Simulation summary

WC predicts that cubic Ti₃Sn (space group Pm3̄m, No. 221) (+1.6% biaxial strain in (001), no Poisson relaxation) (remark: doubtful: the average over energy may be far from the value at the Fermi level itself, and can even change the other way) has an electronic density of states near the Fermi level (within about 0.2 eV) of 1.528 states/eV per atom.
r²SCAN-L predicts that monoclinic ordered Pb₂Se₂.₅S₀.₅ (space group C2/m, No. 12) (with the lattice vectors of Sn₄Se₅S) has an electronic density of states near the Fermi level (within about 0.2 eV) of 0.138 states/eV per atom.
DFT (LDA) gives tetragonal FeRhPd₂ (space group P4/mmm, No. 123) an electronic density of states near the Fermi level (within about 0.2 eV) of 0.997 states/eV per atom, a mean Fermi velocity ⟨vF⟩ of 3.153 10⁵ m/s, a degree of spin polarisation around EF of -7.00 % and a largest atomic spin magnetic moment of 3.063 Bohr magnetons.
hybrid DFT (HSE06) predicts that orthorhombic Hf₄TiMo (space group Amm2, No. 38) has an electronic density of states near the Fermi level (within about 0.2 eV) of 0.756 states/eV per atom.
optB86b-vdW gives tetragonal ordered IrGa₀.₂Al₀.₈ (space group P4/mmm, No. 123) an electronic density of states near the Fermi level (within about 0.2 eV) of 0.309 states/eV per atom.
DFT (r2SCAN) gives monoclinic In₃GaNSb₃ (space group Pm, No. 6) an electronic density of states near the Fermi level (within about 0.2 eV) of 0.111 states/eV per atom.
DFT-PBEsol gives ZrAl3-type Pd3In (space group I4/mmm) (+1.5% uniaxial strain along [001]) (remark: doubtful: the average over energy may be far from the value at the Fermi level itself, and can even change the other way) an electronic density of states near the Fermi level (within about 0.2 eV) of 0.487 states/eV per atom.
hybrid DFT (HSE06) predicts that anti-ThCr2Si2-type Gd₂BiO₂ (shear strain of +1.5% between the [001] and [100] directions) has an electronic density of states near the Fermi level (within about 0.2 eV) of 0.106 states/eV per atom, a degree of spin polarisation around EF of -1.56 %, a largest atomic spin magnetic moment of 6.932 Bohr magnetons, a strain energy of 0.332 meV atom⁻¹ and a shear stress of 0.339 GPa.
rVV10 predicts that 2H-niobium diselenide (+3% uniaxial strain parallel to [11̄00]) has an electronic density of states near the Fermi level (within about 0.2 eV) of 1.025 states/eV per atom, a strain energy of 6.798 meV atom⁻¹ and an applied uniaxial stress (σ > 0 for tension) of 3.289 GPa.
DFT-PBEsol gives Pt7Al (space group Fm-3m) (at 6 GPa) (remark: doubtful) an electronic density of states near the Fermi level (within about 0.2 eV) of 1.031 states/eV per atom.
DFT-PBEsol gives rhombohedral Pd₃Pt₂Ni₃ (space group R3m, No. 160) an electronic density of states near the Fermi level (within about 0.2 eV) of 1.561 states/eV per atom, a degree of spin polarisation around EF of -55.94 % and a largest atomic spin magnetic moment of 0.845 Bohr magnetons.
DFT (r2SCAN) predicts that tetragonal TaCo₂Al₅ (space group I4/mmm, No. 139) has an electronic density of states near the Fermi level (within about 0.2 eV) of 0.161 states/eV per atom.
WC predicts that tetragonal MnRh₂In (space group P4/mmm, No. 123) (+2% biaxial strain in (001), no Poisson relaxation) has an electronic density of states near the Fermi level (within about 0.2 eV) of 0.746 states/eV per atom, a mean Fermi velocity ⟨vF⟩ of 2.409 10⁵ m/s, a degree of spin polarisation around EF of 64.16 % and a largest atomic spin magnetic moment of 3.737 Bohr magnetons.
hybrid DFT (HSE06) predicts that tetragonal Sr₂Zn₃Al₅ (space group P4̄m2, No. 115) (remark: doubtful) has an electronic density of states near the Fermi level (within about 0.2 eV) of 0.302 states/eV per atom.
OFR2 gives cubic Au₂Ge (space group Fm3̄m, No. 225) an electronic density of states near the Fermi level (within about 0.2 eV) of 0.389 states/eV per atom and a mean Fermi velocity ⟨vF⟩ of 10.42 10⁵ m/s.
DFT (r2SCAN) gives ScPd5Al4 (space group P4/mmm) an electronic density of states near the Fermi level (within about 0.2 eV) of 0.397 states/eV per atom.
rSCAN gives AlRu7 (space group Fm-3m) an electronic density of states near the Fermi level (within about 0.2 eV) of 1.130 states/eV per atom.
Experiment gives Mn2VAl (Fm-3m) an ordered moment of 1.5 μB (for Mn, give or take 0.3, by neutron diffraction). MVS predicts that Heusler Mn2VAl (space group Fm-3m) (remark: doubtful) has an electronic density of states near the Fermi level (within about 0.2 eV) of 0.374 states/eV per atom, a mean Fermi velocity ⟨vF⟩ of 4.309 10⁵ m/s, a degree of spin polarisation around EF of 41.85 % and a largest atomic spin magnetic moment of 2.955 Bohr magnetons.
hybrid DFT (HSE06) gives hexagonal ZrScC₄ (space group P6/mmm, No. 191) (with the lattice vectors of ZrScB₄) an electronic density of states near the Fermi level (within about 0.2 eV) of 0.280 states/eV per atom.
DFT-PBEsol gives tetragonal SrBaBi (space group I4/mmm, No. 139) (with the lattice vectors of SrBaSb) an electronic density of states near the Fermi level (within about 0.2 eV) of 0.516 states/eV per atom.
r²SCAN+D3(BJ) predicts that trigonal Ta₂SnS₄Se₂ (space group P3m1, No. 156) has an electronic density of states near the Fermi level (within about 0.2 eV) of 0.640 states/eV per atom.
r²SCAN+rVV10 predicts that tetragonal Co₂Cu₂Al₃ (space group I4mm, No. 107) has an electronic density of states near the Fermi level (within about 0.2 eV) of 0.424 states/eV per atom, a degree of spin polarisation around EF of -17.91 % and a largest atomic spin magnetic moment of 0.882 Bohr magnetons.
TPSS predicts that tetragonal ScTaP₂ (space group P4/mmm, No. 123) has an electronic density of states near the Fermi level (within about 0.2 eV) of 0.484 states/eV per atom and a mean Fermi velocity ⟨vF⟩ of 6.880 10⁵ m/s.
DFT (LDA) predicts that tetragonal Ni₄BGe (space group P4/mmm, No. 123) (with the lattice vectors of Ni₄BSi) has an electronic density of states near the Fermi level (within about 0.2 eV) of 0.315 states/eV per atom.
DFT (r2SCAN) gives trigonal AuAgPd₂In₂ (space group P3m1, No. 156) (under biaxial strain of +2% in the (0001) plane) an electronic density of states near the Fermi level (within about 0.2 eV) of 0.364 states/eV per atom and a ⟨σ∥⟩ (tension positive) of 4.554 GPa.
SOGGA gives Si5C2Ge3 (space group R3m) (+2.25% shear strain between [11-20] and [1-100]) an electronic density of states near the Fermi level (within about 0.2 eV) of 0.141 states/eV per atom.
BEEF-vdW predicts that tetragonal Mn₂Ni₃ (space group I4/mmm, No. 139) (remark: not the ground state) has an electronic density of states near the Fermi level (within about 0.2 eV) of 0.879 states/eV per atom, a degree of spin polarisation around EF of -48.25 % and a largest atomic spin magnetic moment of 3.472 Bohr magnetons.
DFT-PBEsol predicts that tetragonal CoRu₈ (space group I4/mmm, No. 139) (with the lattice vectors of CoNi₈) has an electronic density of states near the Fermi level (within about 0.2 eV) of 0.789 states/eV per atom.
DFT (r2SCAN) predicts that orthorhombic MoCo₅ (space group Cmmm, No. 65) (under biaxial strain of +3% in the (100) plane) has an electronic density of states near the Fermi level (within about 0.2 eV) of 0.970 states/eV per atom, a degree of spin polarisation around EF of -30.87 %, a largest atomic spin magnetic moment of 1.718 Bohr magnetons, a strain energy of 10.86 meV atom⁻¹ and a ⟨σ∥⟩ (tension positive) of 4.089 GPa.
DFT (r2SCAN) predicts that rhombohedral Pb₂CGe (space group R3m, No. 160) has an electronic density of states near the Fermi level (within about 0.2 eV) of 0.222 states/eV per atom and a mean Fermi velocity ⟨vF⟩ of 5.760 10⁵ m/s.
hybrid DFT (HSE06) predicts that tetragonal ordered Hf₀.₅Ti₀.₅NH (space group P4mm, No. 99) has an electronic density of states near the Fermi level (within about 0.2 eV) of 0.037 states/eV per atom.
hybrid DFT (HSE06) predicts that cubic Ba₂IrO₆ (space group Fm3̄m, No. 225) (under biaxial strain of +1.5% in the (110) plane) (remark: doubtful: the cells may be in different spin or electronic states, so their differences needn't come from the stated change) has an electronic density of states near the Fermi level (within about 0.2 eV) of 0.476 states/eV per atom, a strain energy of 1.407 meV atom⁻¹ and a ⟨σ∥⟩ (tension positive) of 1.185 GPa.